When a neutral Se vacancy defect (Vac_Se) (site 3 of 4) in WMo3Se8 (P-6m2) (supercell size: 36 atoms) is calculated with HSE06 hybrid DFT, the calculated widest gap in the density of states around E_F is 0.700 eV and the calculated HOMO-LUMO energy gap ΔE_HL is 0.700 eV. When the (100) surface of orthorhombic NiGe (Pnma) (5.4 Å film) is calculated with revPBE, the N(E) within ~0.2 eV of E_F is 0.674 states/eV per atom. We ran MS2 on Se substituting for S in Hf2S (P63/mmc) (1 in 8) (remark: doubtful) and found that its N(E) within ~0.4 eV of E_F is 0.396 states/eV per atom. We ran r²SCAN+D3(BJ)-ATM on O incorporated on the N sublattice (O_N) (site 1 of 6) in YAl3In2N6 (P3m1) (substitution level 1/24) and found that its calculated widest gap in the density of states around E_F is 1.359 eV and its calculated HOMO-LUMO energy gap ΔE_HL is 0.000 eV. When the (101) surface plane of RbFe2Bi2 (I4/mmm) (film thickness 3.5 Å) is calculated with DFT (PBEsol), the specific surface energy is 0.64 J/m². When the (010) surface plane of MgZn3O4 (Cm) (film thickness 4.9 Å) is calculated with DFT-LDA, the ionization potential (IP) is 6.15 eV. When InGaAlN3 (P21) is calculated with revPBE+D3(BJ), the harmonic average of the effective mass of holes over crystal directions is 0.472 m_0. We ran DFT (PBE) on ZrCuInBi (P4/nmm) and found that its a-axis length is 4.168 Å, its lattice constant c is 9.830 Å, its mass density is 9.308 g/cc, its average nearest-neighbor distance ⟨d_NN⟩ is 2.884 Å and its shortest interatomic contact is 2.785 Å. We ran DFT (PBEsol) on Sb incorporated on the S sublattice (Sb_S) in a sheet of B6C3SeS2 (substitution level 1/6) (remark: doubtful: the moment doesn't fit the electron count, so bands are partly filled on this k-mesh) and found that its total spin moment per cell is 0.556 Bohr magnetons and its maximum local spin moment is 0.086 Bohr magnetons. We ran HSE06@PBE on a neutral Te vacancy defect (Vac_Te) in a sheet of WSeTe (supercell size: 36 atoms) (remark: doubtful) and found that its ionization potential (IP) is 5.48 eV. When the (11-20) surface of In2PAs (P3m1) (8.4 Å film) is calculated with MACE-MPA-0 (machine-learned potential), the specific surface energy is 0.45 J/m². When a sheet of Nb2CS2 (R-3m) (3 layers) is calculated with r²SCAN+D3(BJ), the cleaving energy is 0.52 J/m². We ran HSE06@PBE on the (11-20) surface plane of CuPt-ordered GaAlAs2 (film thickness 4.0 Å) and found that its calculated smallest direct gap is 2.555 eV. When a neutral Zn vacancy defect (Vac_Zn) (site 2 of 2) in CdZnS2 (P3m1) (32-atom supercell, referenced to the pure elements) is calculated with PET-OMat-S (machine-learned potential), the formation enthalpy is 3.83 eV. When PbO (P4/nmm) is measured, the smallest direct gap is 2.84 eV (300 K, optical absorption). We ran r²SCAN+rVV10 on β-PbO and found that its calculated smallest direct gap is 2.711 eV. When the (11-20) surface plane of 2H-ZnS (film thickness 3.8 Å) is calculated with r2SCAN meta-GGA, the specific surface energy is 0.42 J/m². Measurements on MgZnO2 (alloy, P63mc) find a band gap of 4.5 eV (film). When the (110) surface plane of MgZnO2 (P4/mmm) (film thickness 4.2 Å) is calculated with HSE06@PBE, the calculated smallest direct gap is 4.190 eV. When the (010) surface of TaNbAl6 (C2/m) (7.7 Å film) is calculated with r2SCAN meta-GGA, the N(E) within ~0.2 eV of E_F is 0.532 states/eV per atom. When Ge2SeS3 (Cm) is calculated with PBE+D3(BJ), the volume per atom is 26.1 Å³/atom. When the (001) surface of bcc Fe (Im-3m) (8.5 Å film) is calculated with DFT (PBE), the total magnetic moment per atom is 2.64 μB/atom. We ran DFT (PBEsol) on a neutral O interstitial in KFeCl4 (P21/c) (24-atom cell, from the pure elements) and found that its formation enthalpy is 0.42 eV. When B substituting for C in Si7C (P-43m) (1 in 4) is calculated with GFN1-xTB (tight binding), the N(E) within ~0.4 eV of E_F is 0.238 states/eV per atom. We ran DFT (PBEsol) on a neutral C interstitial (C_i) in YB6 (Pm-3m) (28-atom supercell, Y-rich conditions) (remark: doubtful: it includes the strain energy of another functional's geometry) and found that its formation enthalpy is 3.18 eV. We ran DFT-LDA on a thin (110)-oriented layer of NiPt (roughly 8 Å in thickness, a {100} face of the cubic parent, outermost platinum substituted with gold) and found that its total magnetic moment per atom is 0.37 μB/atom. When Mg incorporated on the Sn sublattice (Mg_Sn) in Si2GeSn (P-4m2) (doped with 12.5% magnesium and biaxially strained by +2% in the (001) plane) is calculated with revTPSS (remark: doubtful: the moment doesn't fit the electron count, so bands are partly filled on this k-mesh), the calculated HOMO-LUMO energy gap ΔE_HL is 0.000 eV. When TaVN2 (Imm2) is calculated with SevenNet-l3i5 (machine-learned potential), the E_form is -1.08 eV/atom. When the (100) surface plane of Ti2Mo3 (C2/m) (film thickness 6.3 Å) is calculated with DFT (PBEsol), the calculated bandgap is 0.00 eV. We ran BLYP on HfV2H4 (I4_1/a) and found that its E_form is -0.31 eV/atom. When a neutral S-on-Te antisite in Ge3SSeTe (P3m1) (24-atom cell, from the pure elements) is calculated with DFT (PBEsol), the formation enthalpy is -0.34 eV. We ran DFT (PBEsol) on Sn incorporated on the As sublattice (Sn_As) in famatinite-type Cu3AsSe4 (substitution level 1/4) and found that its substitution energy is -1.07 eV. When the (010) surface of Ti2SiGe (Cmmm) (6.5 Å film) is calculated with vdW-DF-C09, the vacuum work function is 3.47 eV. We ran DFT (PBEsol) on Se incorporated on the S sublattice (Se_S) in KFeS2 (C2/c) (substitution level 1/16) (remark: doubtful) and found that its total spin moment per cell is 0.000 Bohr magnetons.